Simulation summary

crystal & space group & case & theory & remark & result & lab value \\
\hline
orthorhombic Pt$_3$GeSe$_5$ & Pnma, #62 & - & r²SCAN+rVV10 & - & mean atomic volume 20 Å³ per atom & - \\
orthorhombic VPdSi(100) slab & Pnma, #62 & - & DFT-r2SCAN & - & surface formation energy 2.1 J/m2 & - \\
monoclinic Mg$_3$Ta$_2$N$_4$ & P2$_1$/m, #11 & without spin polarization & DFT-r2SCAN & - & theoretical density 7.85 g cm⁻³; cohesion energy 5.64 eV/atom; density of states at the Fermi level 0.104 per eV per atom & - \\
orthorhombic Li$_3$MnN$_2$ & Ibam, #72 & - & DFT-r2SCAN & - & mean atomic volume 9 Å³ per atom & - \\
Fe5Ga3O12 & Cm & - & r²SCAN+U & the magnetic order is undecided & highest magnetic moment on any atom 4.00 Bohr magnetons; magnetisation μ$_{0M}$ 0.00 T; energy of the lowest non-ferromagnetic order relative to the ferromagnetic state -186 meV per magnetic atom & - \\
monoclinic Cu$_2$HgRuSe$_4$ & P2$_1$, #4 & - & r²SCAN+rVV10 & - & formation enthalpy -0.3 eV/atom & - \\
triclinic GaSn$_2$O$_3$(BO$_3$) & P$\bar{1}$, #2 & - & r²SCAN+rVV10 & - & net spin moment 0.0 μB per atom & - \\
orthorhombic ZnGeSiO$_5$ & Pcca, #54 & - & DFT-r2SCAN & - & calculated band gap E$_g$ 3.7 eV & - \\
monoclinic Mn$_2$Fe$_4$O$_9$ & C2/c, #15 & - & r²SCAN+U & - & mean atomic volume 10 Å³ per atom & - \\
SnV2O5 & Cmcm & - & r²SCAN+U & - & calculated band gap E$_g$ 1.9 eV & - \\
rhombohedral Zr$_6$Nb$_3$C$_2$N$_7$ & R$\bar{3}$m, #166 & - & DFT-r2SCAN & - & net spin moment 0.0 μB per atom & - \\
monoclinic Ti$_3$Mn$_5$Al & C2/m, #12 & - & DFT-r2SCAN & - & modulus of rigidity (G) 85 GPa; elastic modulus (E) 177 GPa & - \\
monoclinic Ga$_3$CrTe$_6$ & P2$_1$/m, #11 & - & r²SCAN+rVV10 & the magnetic order is undecided & net spin moment 0.3 μB per atom & - \\
tetragonal SrAg$_2$F$_4$ & P4/mmm, #123 & - & r²SCAN+rVV10 & - & modulus of rigidity (G) 15 GPa; elastic modulus (E) 42 GPa & - \\
cubic LiI & Fm$\bar{3}$m, #225 & - & r²SCAN+rVV10 & - & net spin moment 0.0 μB per atom & - \\
hexagonal KClO$_3$ & P$\bar{6}$, #174 & - & DFT-r2SCAN & - & clamped-ion permittivity ε$_∞$ computed with the r2SCAN functional 1.89 & - \\
Fe3Ge & Pm-3m & - & DFT-PBEsol & - & highest magnetic moment on any atom 2.12 Bohr magnetons; magnetisation μ$_{0M}$ 1.58 T; absolute spin polarisation at the Fermi level 70 %; energy of the lowest non-ferromagnetic order relative to the ferromagnetic state 90 meV per magnetic atom & ordered moment = 2.2 μB (for Fe, by magnetisation measurements), saturation moment per atom = 1.65 μB (cubic L1_2 (ε1), 0 K) \\
hexagonal V$_3$CS$_2$ & P6$_3$/mmc, #194 & - & DFT-r2SCAN & - & net spin moment 0.0 μB per atom & - \\
monoclinic Ti$_2$GeWN$_6$ & P2$_1$/c, #14 & - & DFT-r2SCAN & - & theoretical density 5.85 g cm⁻³; cohesion energy 5.90 eV/atom; density of states at the Fermi level 0.12 per eV per atom & - \\
monoclinic CuInO(AsO$_4$) & C2/c, #15 & - & r²SCAN+rVV10 & - & mean atomic volume 13 Å³ per atom & - \\
tetragonal KMnTe$_2$ & I$\bar{4}$m2, #119 & - & DFT-r2SCAN & - & bulk elastic modulus 24 GPa & - \\
triclinic NiV$_2$O$_6$(110) slab & - & - & r²SCAN+U & - & surface formation energy 0.6 J/m2 & - \\
monoclinic ZnNiFeGaO$_5$ & Pm, #6 & - & r²SCAN+U & - & mean atomic volume 11 Å³ per atom & - \\
hexagonal LuPtAu & P$\bar{6}$2m, #189 & - & DFT-r2SCAN & - & theoretical density 16.02 g cm⁻³; E$_{hull}$ (compound itself excluded from the hull) 66 meV atom⁻¹; cohesion energy 5.49 eV/atom; density of states at the Fermi level 0.44 per eV per atom & - \\
cubic Cu$_6$ZnO$_8$ & Fm$\bar{3}$m, #225 & - & DFT-r2SCAN & the magnetic order is undecided & net spin moment 0.1 μB per atom & - \\
BaMnCoGa2P & P4/nmm & - & DFT-r2SCAN & - & mean atomic volume 20 Å³ per atom & - \\
tetragonal Pt$_2$CuAl & I4/mmm, #139 & - & DFT-r2SCAN & - & bulk elastic modulus 217 GPa & - \\
orthorhombic Zr$_3$FeB$_4$ & Pmmm, #47 & - & DFT-r2SCAN & - & mean atomic volume 12 Å³ per atom & - \\
monoclinic W$_6$Ge & C2/m, #12 & without spin polarization & DFT-r2SCAN & - & theoretical density 16.86 g cm⁻³; cohesion energy 7.29 eV/atom; density of states at the Fermi level 0.36 per eV per atom & - \\
tetragonal Ti$_5$Fe$_4$Ru & P4/m, #83 & - & DFT-r2SCAN & - & mean atomic volume 13 Å³ per atom & - \\
Sr7Al2Ti4V2As2O17 & I4/mmm & double counting: following, bands: pbesol, kelvin: 600 & PBEsol+DMFT at 600 K, paramagnetic & - & gap in the paramagnetic DMFT spectral function 0.0 eV; long-time local moment from DMFT 0.87 Bohr magnetons; DMFT instantaneous local magnetic moment 2.07 Bohr magnetons & - \\
cubic Cs$_6$CdBr$_6$Cl$_2$ & Fm$\bar{3}$m, #225 & - & r²SCAN+rVV10 & - & net spin moment 0.0 μB per atom & - \\